formula; symmetry; system; method; result; observed
monoclinic HfS₆Zr; Pm, no. 6; -; r2SCAN+rVV10; formation energy -1.42 eV/atom; -
tetragonal CdSb₂; I4₁22, no. 98; -; r2SCAN+rVV10; "elongation of the equilibrium shape 1.16; flatness of the equilibrium shape 1; share of the equilibrium shape on its main form of face 63 %; mean surface energy of the equilibrium shape 0.499 J/m²; formation energy of a 5 nm particle 0.089 eV per atom; sphericity of the equilibrium shape 0.95"; -
hexagonal MgPtSm; P6̄2m, no. 189; (112̄1) surface; r2SCAN; surface energy 1.09 J/m2; -
tetragonal Ir₂LaZn₂; I4/mmm, no. 139; -; r2SCAN; formation energy -0.53 eV/atom; -
fergusonite yttrium niobate; -; -; HSE06; calculated band gap 5.24 eV; band gap = 4.55 eV (monoclinic fergusonite, powder, UV-vis diffuse reflectance)
orthorhombic CaCuPd; Imma, no. 74; (121) surface; r2SCAN; surface energy 1.09 J/m2; -
tetragonal GeS₄Zn₂; I4̄, no. 82; (110) surface; r2SCAN; surface energy 0.65 J/m2; -
Li2BeSiO4; C2221; -; r2SCAN; "density 2.65 g/cm³; energy above competing phases 7 meV/atom; cohesive energy 5.70 eV/atom"; Li2BeSiO4 (liberite, Pc): density = 2.688 g/cm³